Task: estimate the DFT (PBEsol) result for Pd2SiGe (P21/c) (2 + 2 superlattice).
Answer: volume per atom 15.2 Å³ per atom

Q: What does DFT (PBEsol) give for NiB (Pnma)?
A: The volume per atom is 7.9 Å³ per atom.
Experimentally, NiB (Cmcm) has a volume of 8.02 Å³/atom (diffraction).

Task: estimate the DFT (PBEsol) result for Al4SbAs3 (P3m1).
Answer: volume per atom 24.4 Å³ per atom

Q: What does PET-OMat-S (machine-learned potential) give for Pd4SnPbGe2 (Pm) (1 + 1 superlattice)?
A: The volume per atom is 18.7 Å³ per atom.

Task: estimate the EAM (force field) result for face-centered cubic Cu.
Answer: volume per atom 11.8 Å³ per atom
As measured, it has a volume of 11.60 Å³/atom (diffraction).

Q: What does r2SCAN meta-GGA give for cubic Mg2Si?
A: The volume per atom is 21.1 Å³ per atom.
In experiments on Mg2Si (Fm-3m), the volume is 21.22 Å³/atom (diffraction).

Task: estimate the r2SCAN meta-GGA result for cubic perovskite CsCdBr3 (Pm-3m).
Answer: volume per atom 34.1 Å³ per atom
In the lab, it shows a volume of 30.28 Å³/atom (diffraction).

Task: estimate the PBE+D3(BJ) result for NbMoS4 (P-6m2).
Answer: volume per atom 17.9 Å³ per atom

Task: estimate the DFT (PBEsol) result for KNaLi2Te2 (Pccm) (2 + 2 superlattice).
Answer: volume per atom 26.8 Å³ per atom

Task: estimate the MACE-MPA-0 (machine-learned potential) result for Ni2GeAl (P4/mmm) (remark: doubtful: it relaxed to a cell whose proportions differ from the given one's by over 8%).
Answer: volume per atom 12.3 Å³ per atom

Task: estimate the MACE-MPA-0 (machine-learned potential) result for Y2TaNbO8 (P-1) (2 + 2 superlattice).
Answer: volume per atom 12.7 Å³ per atom

Q: What does SevenNet-l3i5 (machine-learned potential) give for Hg2Zn2TeSSe2 (R3m) (2 + 2 superlattice)?
A: The volume per atom is 27.6 Å³ per atom.

Q: What does MACE-MPA-0 (machine-learned potential) give for Ir2Pd3 (Immm)?
A: The volume per atom is 14.8 Å³ per atom.

Task: estimate the DFT (PBEsol) result for Cd2ZnSe3 (P3m1).
Answer: volume per atom 26.2 Å³ per atom

Q: What does DFT (PBE) give for HfZr (P-6m2) (3 + 3 superlattice)?
A: The volume per atom is 22.9 Å³ per atom.

Q: What does PET-OMAD-S (machine-learned potential) give for MgZnTe2 (P3m1)?
A: The volume per atom is 30.6 Å³ per atom.

Task: estimate the DFT (PBE) result for HfZrN2 (C2/m).
Answer: volume per atom 11.9 Å³ per atom

Q: What does PET-OMat-S (machine-learned potential) give for Ga3SbPAs (Pmm2) (1 + 1 superlattice)?
A: The volume per atom is 24.8 Å³ per atom.

Q: What does PET-OMat-S (machine-learned potential) give for AlInMnNi (P4mm) (3 + 3 superlattice)?
A: The volume per atom is 14.4 Å³ per atom.

Task: estimate the DFT (PBE) result for fergusonite LuTaO4 (C2/c).
Answer: volume per atom 12.0 Å³ per atom
When LuTaO4 (P2/c) is measured, the volume is 11.92 Å³/atom (diffraction).

Task: estimate the DFT (PBE) result for MgZnO2 (P3m1) (4 + 4 superlattice).
Answer: volume per atom 12.3 Å³ per atom

Task: estimate the DFT (PBEsol) result for Si2SnGe (Pmm2) (1 + 1 superlattice).
Answer: volume per atom 23.9 Å³ per atom

Q: What does DFT (PBEsol) give for B2 LiMg (Pm-3m)?
A: The volume per atom is 20.0 Å³ per atom.

Task: estimate the DFT (PBE) result for Al2AsP (P-4m2) (3 + 3 superlattice).
Answer: volume per atom 22.2 Å³ per atom

Q: What does PET-OMat-S (machine-learned potential) give for Ta4Nb2C3N3 (P-62m) (2 + 2 superlattice)?
A: The volume per atom is 11.3 Å³ per atom.

Task: estimate the MACE-MPA-0 (machine-learned potential) result for ZnCdTe2 (P3m1) (1 + 1 superlattice).
Answer: volume per atom 33.2 Å³ per atom

Q: What does SevenNet-0 (machine-learned potential) give for Nb2AsP (Cm)?
A: The volume per atom is 17.1 Å³ per atom.

Q: What does MEAM (force field) give for MnFeCo2Ni2 (P4mm) (1 + 1 superlattice)?
A: The volume per atom is 11.4 Å³ per atom.

Task: estimate the rev-vdW-DF2 result for ReMoSSeTe2 (P3m1) (1 + 1 superlattice).
Answer: volume per atom 21.7 Å³ per atom

Task: estimate the rigid-ion Morse (force field) result for SiGeO4 (P-421m) (2 + 2 superlattice).
Answer: volume per atom 8.9 Å³ per atom

Task: estimate the DFT (PBE) result for In2B2N2SbAs (R3m) (1 + 1 superlattice).
Answer: volume per atom 16.6 Å³ per atom

Task: estimate the DFT (PBE) result for LaPd2Ge2 (I4/mmm).
Answer: volume per atom 19.8 Å³ per atom